{"formula": "ordered Sc₀.₈Ga₀.₂N", "sg": "R3̄m, #166", "case": "In_Ga defect, 1 out of 4", "xc": "LDA", "remark": "doubtful: it includes the strain energy of another functional's geometry", "substitution energy [eV]": 1.0}
{"formula": "epsilon-FeSi", "xc": "r²SCAN", "lattice constant a [Å]": 4.405, "density [g/cm³]": 6.524, "mean distance to the nearest neighbour [Å]": 2.257, "shortest distance between two atoms [Å]": 2.257, "experiment": "a = 4.488 Å (cubic B20 (FeSi type), powder X-ray diffraction with Rietveld refinement), density 6.1 g/cm³ (cubic, 298 K)"}
{"formula": "CdCl2-type CoCl₂", "case": "2D form, thickness 1 layer", "xc": "HSE", "remark": "doubtful: the differences between the cells may be largely numerical noise or rounding", "electron affinity [eV]": 4.0}
{"formula": "InAlGa₂O₆", "sg": "R3, #146", "xc": "MACE-MPA-0 (machine-learned potential)", "formation energy [eV/atom]": -2.2}
{"formula": "ordered Ge₀.₅Si₀.₅O₂", "sg": "P2₁2₁2, #18", "case": "Vac_Si× defect, 24 atoms per supercell", "xc": "GGA-PBE", "mean outward shift of the defect site's first shell of neighbours [Å]": 0.120, "largest shift of a host atom [Å]": 0.226}
{"formula": "Mg₃Sb₂", "sg": "P3̄m1, #164", "xc": "mBJ", "calculated widest gap near the Fermi level [eV]": 0.648, "calculated gap between filled and empty levels [eV]": 0.648, "experiment": "band gap 0.82 eV (α, 298 K)"}
{"formula": "AsP", "case": "(112̄0)-oriented film, ~9 Å thick, outermost As replaced by Ge", "xc": "revPBE", "density of states within about 0.2 eV of the Fermi level [states/eV per atom]": 0.543}
{"formula": "GeH", "case": "2D form", "xc": "rSCAN", "ionization potential [eV]": 5.1}
{"formula": "CrOCl", "sg": "Pmmn", "case": "neutral O interstitial, 24-atom cell", "xc": "optB88-vdW", "calculated widest gap near the Fermi level [eV]": 0.760, "calculated gap between filled and empty levels [eV]": 0.760, "experiment": "undoped CrOCl (Pmmn): band gap 3.2 eV"}
{"formula": "Sc2TaNbN4", "sg": "P-6m2", "case": "(11-20) surface, 7.7 Å film", "xc": "PET-OMat-S (machine-learned potential)", "surface energy [J/m2]": 2.6}
{"formula": "Al₂TaVO₈", "sg": "I4̄, #82", "xc": "r²SCAN", "volume [Å³/atom]": 10}
{"formula": "AuCuSn₂", "sg": "P312, #149", "case": "Ag_Cu defect (site 1 of 3), 11.1% Ag-doped", "xc": "r²SCAN", "density of states within about 0.4 eV of the Fermi level [states/eV per atom]": 0.339}
{"formula": "CuSi₂N₃(110) surface", "sg": "Cmc2₁, #36", "case": "film thickness 4.7 Å", "xc": "r²SCAN", "mean distance to the nearest neighbour [Å]": 1.714, "distance between the film's outermost nuclei [Å]": 3.416, "shortest distance between two atoms [Å]": 1.648}
{"formula": "GeSnO4", "sg": "Cmmm", "case": "(010) surface, 10.0 Å film", "xc": "rev-vdW-DF2", "ionization potential [eV]": 7.4}
{"formula": "RhTaO₄(110) surface", "sg": "I4₁md, #109", "case": "film thickness 7.1 Å", "xc": "LDA", "electron affinity [eV]": 6.5}
{"formula": "Ga₂NAs", "sg": "P3m1, #156", "xc": "GGA-PBEsol", "lattice constant a [Å]": 3.572, "lattice constant c [Å]": 6.028, "density [g/cm³]": 5.693, "mean distance to the nearest neighbour [Å]": 2.092, "shortest distance between two atoms [Å]": 1.951}
{"formula": "BaMg₂Tl", "sg": "Fm3̄m, #225", "case": "Sn_Tl defect, 1 out of 8", "xc": "GGA-PBEsol", "density of states within about 0.4 eV of the Fermi level [states/eV per atom]": 0.423}
{"formula": "Li2HfF6", "sg": "P-31m", "xc": "GGA-PBE", "lattice constant a [Å]": 5.030, "lattice constant c [Å]": 4.668, "experiment": "a = 4.975, c = 4.645 Å (diffraction structure determination)"}
{"formula": "hcp In", "sg": "P63/mmc", "case": "(0001) surface, 15.8 Å film", "xc": "GGA-PBEsol", "density of states within about 0.2 eV of the Fermi level [states/eV per atom]": 0.479}
{"formula": "ordered In₀.₂₅Ga₀.₇₅N", "sg": "P3m1, #156", "case": "P_N defect (site 1 of 4), 1 out of 16", "xc": "B3LYP", "calculated widest gap near the Fermi level [eV]": 1.147, "calculated gap between filled and empty levels [eV]": 1.147, "experiment": "In0.25Ga0.75N (alloy, wurtzite, P63mc): band gap 2.71 eV (film, spectroscopic ellipsometry)"}
{"formula": "HfGeTe₄", "sg": "Cmc2₁, #36", "case": "Geᵢ× defect, 36 atoms per supercell", "xc": "GGA-PBE", "largest spin moment on one atom [μB]": 0.000}
{"formula": "moncheite (PtTe₂)", "case": "I_Te defect, 1 out of 18", "xc": "r²SCAN+D3(BJ)", "lattice constant a [Å]": 4.039, "lattice constant c [Å]": 5.358, "mean distance from the doped site to its 3 nearest neighbours [Å]": 2.853, "change in volume per atom [%]": 1.369}
{"formula": "SnSiO4", "sg": "Pnc2", "xc": "MACE-MPA-0 (machine-learned potential)", "formation energy [eV/atom]": -2.2}
{"formula": "ilmenite-type ZnSnO3", "sg": "R-3", "case": "Cu substituting for Zn, 25% Cu", "xc": "GGA-PBE", "calculated widest gap near the Fermi level [eV]": 0.483, "calculated gap between filled and empty levels [eV]": 0.000, "experiment": "undoped ZnSnO3 (R-3): optical gap 3.7 eV (at an unstated temperature, by optical absorption)"}